DFT results

Compound & Space group & expt. & Method & Result \\
\hline
strontium chromium fluoride SrCrF$_4$ & I4/mcm & - & Boltzmann equation in the hybrid HSE06 & share of the lattice thermal conductivity that is tunnelling between modes at 300 K by the Boltzmann equation in HSE06 9.29 %; mean width of the phonons, as a share of their frequency, at 300 K by the Boltzmann equation in HSE06 3.41 % \\
CaTi(BO3)2 & R-3 & - & Boltzmann equation in the hybrid HSE06 & share of the lattice thermal conductivity that is tunnelling between modes at 300 K by the Boltzmann equation in HSE06 4.50 %; ratio of the best direction's lattice thermal conductivity to the worst's at 300 K by the Boltzmann equation in HSE06 1.71; lattice thermal conductivity in its worst direction at 300 K by the Boltzmann equation in HSE06 5.80 W/(m K); mean width of the phonons, as a share of their frequency, at 300 K by the Boltzmann equation in HSE06 1.55 %; mean lattice thermal conductivity in HSE06 at 300 K 8.54 W/(m K) \\
MgZn2S3 & Cmc21 & - & Boltzmann equation in the hybrid HSE06 & share of the lattice thermal conductivity that is tunnelling between modes at 300 K by the Boltzmann equation in HSE06 0.93 %; ratio of the best direction's lattice thermal conductivity to the worst's at 300 K by the Boltzmann equation in HSE06 1.15; lattice thermal conductivity in HSE06 at 300 K in the worst direction 14.5 W/(m K); mean width of the phonons, as a share of their frequency, at 300 K by the Boltzmann equation in HSE06 1.28 %; mean lattice thermal conductivity at 300 K by the Boltzmann equation in HSE06 15.52 W/(m K) \\
CrYTeO$_6$ & P-31c & - & Boltzmann equation in the hybrid HSE06 & share of the lattice thermal conductivity that is tunnelling between modes at 300 K by the Boltzmann equation in HSE06 2.47 %; mean width of the phonons, as a share of their frequency, in HSE06 at 300 K 0.8 % \\
CdSi$_2$O$_5$ & Pbam & - & Boltzmann equation in the hybrid HSE06 & share of the lattice thermal conductivity that is tunnelling between modes at 300 K by the Boltzmann equation in HSE06 10.01 %; ratio of the best direction's lattice thermal conductivity to the worst's at 300 K by the Boltzmann equation in HSE06 1.65; lattice thermal conductivity in its worst direction at 300 K by the Boltzmann equation in HSE06 5.86 W/(m K); mean width of the phonons, as a share of their frequency, at 300 K by the Boltzmann equation in HSE06 1.53 %; mean lattice thermal conductivity in HSE06 at 300 K 7.55 W/(m K) \\
magnesium vanadium oxide Mg$_3$V$_2$O$_8$ & R-3m & - & Boltzmann equation in the hybrid HSE06 & share of the lattice thermal conductivity that is tunnelling between modes at 300 K by the Boltzmann equation in HSE06 7.14 %; ratio of the best direction's lattice thermal conductivity to the worst's at 300 K by the Boltzmann equation in HSE06 1.29; lattice thermal conductivity in its worst direction at 300 K by the Boltzmann equation in HSE06 6.51 W/(m K); mean width of the phonons, as a share of their frequency, at 300 K by the Boltzmann equation in HSE06 1.88 %; mean lattice thermal conductivity at 300 K by the Boltzmann equation in HSE06 7.13 W/(m K); mean lattice thermal conductivity in HSE06 at 300 K in grains of 20 nm 3.57 W/(m K) \\
wurtzite ZnTe & P6$_3$mc & ZnTe (F-43m): thermal conductivity 18 W/(m K) (300 K) & Boltzmann equation in the hybrid HSE06 & share of the lattice thermal conductivity that is tunnelling between modes at 300 K by the Boltzmann equation in HSE06 0.28 %; ratio of the best direction's lattice thermal conductivity to the worst's at 300 K by the Boltzmann equation in HSE06 1.04; lattice thermal conductivity in its worst direction at 300 K by the Boltzmann equation in HSE06 14.88 W/(m K); mean width of the phonons, as a share of their frequency, at 300 K by the Boltzmann equation in HSE06 0.96 %; mean lattice thermal conductivity in HSE06 at 300 K 15.07 W/(m K) \\
copper magnesium vanadium oxide Cu$_3$MgV$_4$O$_{14}$ & P1 & - & Boltzmann equation in the hybrid HSE06 & share of the lattice thermal conductivity that is tunnelling between modes at 300 K by the Boltzmann equation in HSE06 30.49 %; mean width of the phonons, as a share of their frequency, at 300 K by the Boltzmann equation in HSE06 3.67 % \\